DFT results

## Ta$_2$LuLaO$_8$ (space group C2)
r²SCAN+rVV10 results
remark: doubtful
effective mass of electrons: 1.55 m_e

## ordered Ge$_{0.25}$Si$_{0.75}$ (space group Fmm2)
PET-OMAD-S (machine-learned potential) results
isotropic shear modulus μ (Hill approximation): 33.23 GPa
Young's modulus E in the Hill approximation: 87.03 GPa
Poisson's ratio ν$_H$ in the Hill approximation: 0.309
empirical Vickers hardness estimate: 5.018 GPa
v$_L$ (polycrystal): 6.341 km s⁻¹
transverse wave speed c$_T$ in a polycrystalline solid: 3.332 km s⁻¹

## ordered Mg$_{0.25}$Cd$_{0.75}$Se$_{0.5}$S$_{0.5}$ (space group Cmm2)
r²SCAN+D3(BJ)-ATM results
⟨ε$_∞$⟩: 5.351
zero-frequency electronic refractive index (directional average): 2.313

## RuBaF$_6$ (space group R-3m)
SevenNet-l3i5 (machine-learned potential) results
isotropic shear modulus μ (Hill approximation): 19.09 GPa
Young's modulus E in the Hill approximation: 50.99 GPa
elastic constant C$_{11}$: 75.07 GPa
elastic constant C$_{12}$: 38.06 GPa
elastic constant C$_{13}$: 33.51 GPa
elastic constant C$_{33}$: 109.1 GPa

## BaCaIn2Al2Te8 (space group P422)
DD-PBE0+SOC results
calculated minimum direct energy gap: 1.451 eV

## MoW$_2$Ta$_3$ (space group P2/m)
PET-OMat-S (machine-learned potential) results
formation energy from the elements: -0.06 eV per atom

## PdSrP (space group I4$_1$md)
MACE-MPA-0 (machine-learned potential) results
elastic constant C$_{44}$: 29.25 GPa
Poisson's ratio ν$_H$ in the Hill approximation: 0.310
v$_L$ (polycrystal): 4.494 km s⁻¹
transverse wave speed c$_T$ in a polycrystalline solid: 2.357 km s⁻¹
θ$_D$ from the mean sound velocity: 279.7 K

## CaLa2Ga3 (space group P4/mmm), +2.4% uniaxial strain along [001]
DFT (LDA) results
density of states N(E) averaged over approximately E$_F$ ± 0.2 eV: 0.813 states/eV per atom

## BiCu$_2$Ag (space group Pmmn)
DFT-r2SCAN results
density of states N(E) averaged over approximately E$_F$ ± 0.2 eV: 0.293 states/eV per atom

## cubic Heusler GaNi$_2$Mn
DFT-HSE06 results
remark: doubtful; without LO-TO splitting
top zone-centre optical mode: 252 cm^-1

## PtRhIrTi (space group Pmmm)
vdW-DF3-opt2 results
remark: without LO-TO splitting
top zone-centre optical mode: 221 cm^-1

## Al$_2$W$_3$TaTi$_4$ (space group P4mm)
DFT-HSE06 results
calculated band gap E$_g$: 0.00 eV

## ScPd5S (space group P4/mmm)
DFT-PBEsol results
incompressibility: 167 GPa

## Mg3Be2CdTe6 (space group Cm)
DFT-PBEsol results
harmonic mean of the directional hole effective masses: 0.402 m_e
isotropic shear modulus μ (Hill approximation): 16.76 GPa
Young's modulus E in the Hill approximation: 44.46 GPa
highest Γ-point phonon frequency of the simulation cell: 441.4 cm^-1
enthalpy of mixing ΔH$_{mix}$ from the P31m end members Be$_5$CdTe$_6$ and Mg$_5$CdTe$_6$: 37.54 meV atom⁻¹
Poisson's ratio ν$_H$ in the Hill approximation: 0.327

## K4SnGeSe2Te2 (space group Pm)
DFT-PBEsol results
harmonic mean of the directional hole effective masses: 0.378 m_e
isotropic shear modulus μ (Hill approximation): 7.20 GPa
Young's modulus E in the Hill approximation: 18.73 GPa
Poisson's ratio ν$_H$ in the Hill approximation: 0.301
v$_L$ (polycrystal): 2.707 km s⁻¹

## BiCaBO$_4$ (space group C2/m)
DFT (LDA) results
effective mass of electrons: 0.67 m_e

## LaCa$_4$B$_3$O$_{10}$ (space group Cm), pressurized to 2.5 GPa
DFT-PBEsol results
atomic volume: 12.4 Å3/atom
observed: LaCa4B3O10 (Cm) at ambient pressure: volume = 13.01 Å³/atom (diffraction)

## InTl$_2$Cs$_3$O$_6$ (space group C2/m)
MACE-MPA-0 (machine-learned potential) results
formation energy from the elements: -1.21 eV per atom

## rhombohedral CsIrS₂ (space group R3̄m)
SOGGA results
total (electronic + ionic) dielectric constant: 12.9

## In$_2$AuTi (space group P4/mmm)
DFT-HSE06 results
calculated band gap E$_g$: 0.00 eV

## rock-salt BaTe (space group Fm-3m), at 0.5 GPa
DFT-PBEsol results
harmonic mean of the directional hole effective masses: 0.343 m_e

## CaGeIn$_4$O$_8$ (space group R3m)
SevenNet-0 (machine-learned potential) results
remark: without LO-TO splitting
top zone-centre optical mode: 581 cm^-1

## InSnAu$_2$Sb (space group P3m1)
DFT-PBEsol results
remark: without LO-TO splitting
top zone-centre optical mode: 141 cm^-1

## Bi2O2Te (space group I4/mmm), +1% uniaxial strain along [001]
PET-MAD-S 1.6 (machine-learned potential) results
atomic volume: 20.4 Å3/atom

## Al$_3$IrNb$_2$ (space group P6$_3$/mmc)
DFT-r2SCAN results
formation energy from the elements: -0.71 eV per atom

## Hf3Zn2Sn (space group P4/mmm)
DFT-PBEsol results
resistivity ρ at 300 K: 40.6 μΩ-cm

## ZrNi$_2$Ge$_2$ (space group I4/mmm)
DFT-PBEsol results
elastic constant C$_{33}$: 252.8 GPa
elastic constant C$_{44}$: 71.98 GPa
intraband plasma frequency ω$_p$ (isotropic average): 4.889 eV
ω$_p$ (basal plane): 4.299 eV
free-carrier plasma energy in the c direction: 5.896 eV
ρ$_{0λ}$ averaged over transport directions: 10.37 10⁻¹⁶ Ω m²

## cubic calcium metasilicate perovskite
HSE06+BSE results
refractive index at 589 nm including excitonic effects: 1.941
observed: CaSiO3 (wollastonite, P-1): refractive index = 1.632 (at 589 nm, single listed value)

## hafnium nickel tin (HfNiSn) (space group P6$_3$/mmc)
DFT-PBEsol results
product of resistivity and electron mean free path along the c direction: 4.231 10⁻¹⁶ Ω m²

## CuMgSrSi$_2$ (space group I-4m2)
DFT-r2SCAN results
phonon resistivity ρ$_{ph}$ perpendicular to c at T = 300 K: 11.81 μΩ-cm
c-axis ρ$_e$-ph at 300 K: 13.74 μΩ-cm
electron-phonon coupling constant λ: 0.203
mean free path of electrons at 300 K: 17.54 nm

## GaZn$_2$NO$_2$ (space group Cmc2$_1$)
DFT-PBEsol results
remark: doubtful
⟨ε$_∞$⟩: 5.373
isotropic average of the lattice thermal conductivity tensor at 300 K: 35.00 W/m·K
average lattice thermal conductivity of the isotopically pure crystal at 300 K: 37.13 W/m·K
zero-frequency electronic refractive index (directional average): 2.318

## ordered Ba$_2$Si$_{0.5}$Ge$_{0.5}$O$_2$Se$_2$ (space group Pm)
DFT-r2SCAN results
theoretical density: 5.174 g/cc
average distance from each atom to its closest neighbor: 2.186 Å
cell parameter a: 6.766 Å
b lattice parameter: 6.294 Å
unit-cell edge length c: 8.144 Å
lattice parameter β (conventional cell): 107.6 degrees